First-principles data

With r2SCAN, we obtain for CsSCN in Pnma a compressional wave velocity vp of 2.60 km/s, a transverse sound speed cT of 1.30 km/s and a characteristic Debye temperature Θ of 141 K. As measured, it has a Debye temperature of 132 K (from elastic constants, from room-temperature ultrasonic elastic constants).
With BEEF-vdW, we obtain for trigonal lithium hexafluorozirconate (remark: without LO-TO splitting) a highest-frequency Γ mode without LO–TO splitting of 548 cm^-1.
With r²SCAN, Reuss's bound, as under hydrostatic pressure, we obtain for spinel nickel chromite in Fd-3m, No. 227 a bulk elastic modulus of 184 GPa. As measured, NiCr2O4 (I41/amd) has a bulk modulus of 183 GPa (powder, 300 K, synchrotron XRD in helium-loaded diamond-anvil cell).
With mBJ, we obtain for AlO8Te2V in P2_1/c, No. 14 (at the r2SCAN+rVV10 geometry) a computed band gap of 3.13 eV. When AlO8Te2V (P21/c) is measured, the band gap is 2.9 eV (UV-vis diffuse reflectance).
Calculations on GdPd in Cmcm, No. 63 with LAK yield a volume per atom of 24.4 A^3/atom. Experimentally, it has a volume of 22.41 Å³/atom (diffraction).
With revPBE, we obtain for CaTe2O5 in P21/c (remark: of the electrons alone, at long wavelengths) a n of 1.84 and an optical birefringence of 0.197.
Calculations on BaSO4 in Pnma with LDA yield a volume per atom of 13.6 A^3/atom. When it is measured, the volume is 14.45 Å³/atom (diffraction).
With HISS, we obtain for P2S6Sn in R3, No. 146 (at the r2SCAN+rVV10 geometry) a computed band gap of 2.58 eV. Measurements on P2S6Sn (R3) find a band gap of 2.3 eV (layered rhombohedral R3, single crystal, UV-Vis-NIR transmission).
Calculations on monoclinic tungsten dioxide with LAK yield a computed band gap of 0.00 eV.
With rev-vdW-DF2, we obtain for AlB2-type zirconium diboride a second-order elastic constant C33 of 436 GPa, a second-order elastic constant C44 of 255 GPa and a second-order elastic constant C66 of 252 GPa. In experiments on it, the C33 is 436 GPa (hexagonal), the C44 is 247.5 GPa (single crystal, 300 K) and the C66 is 255.4 GPa (single crystal, 300 K, rectangular parallelepiped resonance).
Calculations on monoclinic cesium dihydrogen phosphate in P2_1/m, No. 11 with PBE0 yield a computed band gap of 7.69 eV.
Calculations on NaCl-type lithium iodide with HSE06+D3 yield an isotropic shear modulus of 18.7 GPa, an aggregate Young's modulus of 45.0 GPa, a Poisson coefficient ν in the isotropic approximation of 0.206, a second-order elastic constant C11 of 50.3 GPa, a second-order elastic constant C12 of 13.2 GPa and a second-order elastic constant C13 of 13.2 GPa. When LiI (Fm-3m) is measured, the shear modulus is 10.89 GPa (NaCl structure, polycrystal, 298 K, Voigt-Reuss-Hill average of single-crystal constants, from single-crystal elastic constants), the Young's modulus is 27.45 GPa (NaCl structure, polycrystal, 298 K, Voigt-Reuss-Hill average of single-crystal constants, from single-crystal elastic constants), the Poisson's ratio is 0.261 (rock salt, single crystal, 295 K, Hill average of single-crystal constants, ultrasonic pulse), the C11 is 28.5 GPa (single crystal, 298 K) and the C12 is 14 GPa (rock salt, single crystal).